Q: What does HSE06 hybrid DFT give for the CdZn<sub>4</sub>Se<sub>2</sub>Te<sub>3</sub> (0 1 0) surface in #8 (slab thickness = 4.2 Å)?
A: The calculated minimum direct band gap is 3.121 eV.

Task: estimate the HISS+SOC result for the GaAl<sub>2</sub>Sb<sub>3</sub> (0 1 0) surface in #9 (slab thickness = 6.5 Å).
Answer: calculated minimum direct band gap 0.861 eV

Q: What does HSE12s give for the (110) surface of FeAs4 in C2/m (10.5 Å film)?
A: The calculated minimum direct band gap is 0.587 eV.

Task: estimate the GW (G₀W₀@r²SCAN) result for CoAlCl<sub>6</sub> in #5.
Answer: calculated minimum direct band gap 3.943 eV

Q: What does HSE06 hybrid DFT give for the BaGaSnH (11-20) surface in #156 (slab thickness = 9.0 Å)?
A: The calculated minimum direct band gap is 0.879 eV.

Task: estimate the HSEsol result for an atomically thin sheet of Hf<sub>4</sub>TiSSe<sub>9</sub> in #8 (layer number N = 1).
Answer: calculated minimum direct band gap 0.906 eV

Q: What does HSE06 hybrid DFT give for the (100) surface of Pb5Se2Te3 in Immm (8.9 Å film) (remark: doubtful: the cells may differ in a second way, such as a distortion that only some of them made, so their differences needn't come from the stated change)?
A: The calculated minimum direct band gap is 1.367 eV.

Task: estimate the HSE06 hybrid DFT result for the (010) surface of Cs2BaCd2Se4 in C2/m (6.7 Å film).
Answer: calculated minimum direct band gap 1.248 eV

Q: What does r2SCAN meta-GGA give for the MgHgS<sub>2</sub> (1 0 0) surface in #33 (slab thickness = 3.5 Å)?
A: The calculated minimum direct band gap is 2.495 eV.

Q: What does HSE06 hybrid DFT give for the Tl<sub>2</sub>Cu<sub>2</sub>HfSe<sub>4</sub> (0 1 0) surface in #12 (slab thickness = 7.7 Å)?
A: The calculated minimum direct band gap is 1.893 eV.

Task: estimate the HISS result for the (010) surface of K2Li2ThS4 in C2/m (6.2 Å film).
Answer: calculated minimum direct band gap 2.575 eV

Q: What does r2SCAN meta-GGA give for the MgZn<sub>5</sub>Se<sub>4</sub>Te<sub>2</sub> (10-10) surface in #157 (slab thickness = 12.4 Å)?
A: The calculated minimum direct band gap is 2.468 eV.

Q: What does HSE06 hybrid DFT give for K<sub>3</sub>F<sub>2</sub>Br in #71?
A: The calculated minimum direct band gap is 5.839 eV.

Task: estimate the HSE06 hybrid DFT result for the SrCa<sub>3</sub>Ge<sub>2</sub> (1 1 0) surface in #26 (slab thickness = 8.5 Å).
Answer: calculated minimum direct band gap 0.424 eV

Q: What does HSE06 hybrid DFT give for Cs<sub>2</sub>MgBr<sub>4</sub> in #139?
A: The calculated minimum direct band gap is 5.102 eV and the hole conductivity effective mass (directional harmonic mean) is 1.603 m_0.

Q: What does HSE06 hybrid DFT give for the (11-20) surface of Si4CGe3 in P3m1 (9.2 Å film)?
A: The calculated minimum direct band gap is 0.911 eV.

Q: What does HSE06 hybrid DFT give for Ag<sub>2</sub>SnSe<sub>3</sub> in #43?
A: The calculated minimum direct band gap is 0.306 eV.

Task: estimate the r2SCAN meta-GGA result for In<sub>3</sub>GaN<sub>4</sub> in #166.
Answer: calculated minimum direct band gap 0.805 eV

Task: estimate the HSE06 hybrid DFT result for a (100) slab of Li₂RbF₃ in I4/mmm (5.8 Å thick).
Answer: calculated minimum direct band gap 7.396 eV

Q: What does HISS+SOC give for the (001) surface of BeTlBr3 in C2/m (5.4 Å film)?
A: The calculated minimum direct band gap is 4.874 eV.

Q: What does HSE06+D3 give for a sheet of RhSeI in P21/m (2 layers)?
A: The calculated minimum direct band gap is 1.951 eV.

Q: What does HSE06+D3 give for an atomically thin sheet of titanium trisulfide in #63 (2-layer)?
A: The calculated minimum direct band gap is 1.045 eV and the hole conductivity effective mass (directional harmonic mean) is 0.439 m_0.
When bulk TiS3 (P21/m) is measured, the band gap is 1.07 eV (optical absorption).

Q: What does HSE06 hybrid DFT give for a (11-20)-oriented slab of FrLuSe<sub>2</sub> (approximately 8 Å thick, indexed in the ordered unit cell, with Rb on the outermost Fr sites)?
A: The calculated minimum direct band gap is 2.799 eV.

Q: What does sX-LDA give for a (101) film of BaCaAsF (about 8 Å thick (on the ordered crystal's own axes), with Zn for the outermost Ca)?
A: The calculated minimum direct band gap is 1.453 eV.